## ZrHfO4 (R-3m), on the lattice of ZrTiO4
GGA-PBEsol results
calculated lowest direct band-gap energy E_dir: 3.851 eV

## PbO, sheet, +3% uniaxial strain in its plane, at right angles to a shortest lattice vector
GGA-PBEsol results
EA: 2.03 eV

## vacancy-ordered double perovskite Cl6Cs2Te, (001) in-plane biaxial strain of -1%
r²SCAN results
mean atomic volume: 32.5 Å³ per atom
measured: unstrained Cl6Cs2Te (Fm-3m): volume 31.69 Å³/atom (diffraction)

## MoTiSe3Te (P21/m), +1% uniaxial strain along [100]
rev-vdW-DF2 results
electronic density of states near the Fermi level (within about 0.4 eV): 0.356 states/eV per atom
E_strained − E_unstrained: 0.824 meV atom⁻¹
uniaxial stress σ (positive in tension): 1.143 GPa

## Mo3Si8W (Immm)
r²SCAN results
distance from Si to its farthest first-shell neighbor: 2.633 Å

## GaP
PET-OMAD-S (machine-learned potential) results
Vickers hardness predicted by an empirical model: 6.793 GPa
aggregate compressional wave velocity V_P: 5.769 km/s
transverse elastic wave velocity in the polycrystal: 3.289 km/s
Debye temperature (elastic): 400.2 K
measured: Knoop hardness 950 kgf/mm² (zinc-blende), longitudinal speed of sound 6.32 km/s (298 K), transverse speed of sound 3.75 km/s, Debye temperature 460 K (cubic)

## Ti2Ni (I4/mcm)
r²SCAN results
electronic density of states near the Fermi level (within about 0.2 eV): 1.331 states/eV per atom

## GaN, (0001) biaxial strain, ε_∥ = +2%, ε_⊥ = 0
Stillinger-Weber (force field) results
minimum optical phonon frequency ω_min at the Γ point (imaginary modes negative): 171.4 cm-1

## Na3OI (Pm-3m), +2.4% biaxial strain in the (001) plane, other dimensions held
HSE06@PBE results
calculated lowest direct band-gap energy E_dir: 3.282 eV

## KNa2AuO2 (Imm2)
HSE06@PBE results
calculated E_g: 1.81 eV

## Br3InSn (Pnma)
DFT-LDA results
mean atomic volume: 30.1 Å³ per atom

## Si2Sn (Fm-3m)
PET-OMAD-S (machine-learned potential) results
formation energy: 0.71 eV per atom

## MoS2Se6W3, atomically thin sheet, in-plane strain: -1%, biaxial
r2SCAN+rVV10 results
CBM effective mass: 0.54 mₑ

## Ga2NP (P-6m2)
DFT-LDA results
formation energy: 0.24 eV per atom

## GaGdPd (Pbcm)
PBE+U results
largest on-site spin moment: 6.960 μB

## Mo2N4TiZr (Pmm2), at the lattice parameters of Cr2ZrTiN4
GGA-PBEsol results
average nearest-neighbor distance ⟨d_NN⟩: 2.094 Å
average of the 6 shortest interatomic distances from the Mo site: 2.126 Å

## Mo3S8W (Pmm2), at a pressure of 4.5 GPa
GFN1-xTB (tight binding) results
mean atomic volume: 16.4 Å³ per atom

## HfO3Zn (R32)
GGA-PBEsol results
mean atomic volume: 11.6 Å³ per atom

## Pb2SeTe (P3m1)
GGA-PBEsol results
density: 6.695 g/cm3
average nearest-neighbor distance ⟨d_NN⟩: 3.001 Å
length of lattice vector a: 5.280 Å
length of lattice vector c: 6.380 Å
average of the 4 shortest interatomic distances from the Pb site: 3.049 Å

## HfMoN3Ti (P3m1), (11-20) biaxial strain, ε_∥ = -4.5%, ε_⊥ = 0
GGA-PBEsol results
average nearest-neighbor distance ⟨d_NN⟩: 2.052 Å
shortest Hf–neighbor distance in the first coordination shell: 2.106 Å
distance from Hf to its farthest first-shell neighbor: 2.164 Å

## Cr2OTeBr2 (Pmm2)
GGA-PBEsol results
electronic density of states near the Fermi level (within about 0.2 eV): 0.545 states/eV per atom
near-E_F spin polarization: 90.27 %
largest on-site spin moment: 4.105 μB

## NiRu3 (Immm)
DFT-LDA results
electronic density of states near the Fermi level (within about 0.2 eV): 1.117 states/eV per atom
mean Fermi speed: 3.463 10⁵ m/s

## Si2GeO6 (C2), +1.5% biaxial strain in the (001) plane
GGA-PBE results
mean atomic volume: 14.0 Å³ per atom

## zeta-FeZn13, (001) in-plane biaxial strain of -1%
GGA-PBE results
electronic density of states near the Fermi level (within about 0.4 eV): 0.310 states/eV per atom
near-E_F spin polarization: -14.56 %
largest on-site spin moment: 0.813 μB
mean in-plane stress (negative in compression): -1.544 GPa